First-principles data

Crystal  Space group  experimental value  Theory  Result
AgCNS  R3m  AgCNS (C2/c): formation enthalpy = 88 kJ/mol (298 K)  DFT-LDA  ΔEf 0.24 eV atom⁻¹
ScZr3O  Pm-3m  -  OFR2  DOS near EF (about ±0.2 eV) 1.033 states/eV per atom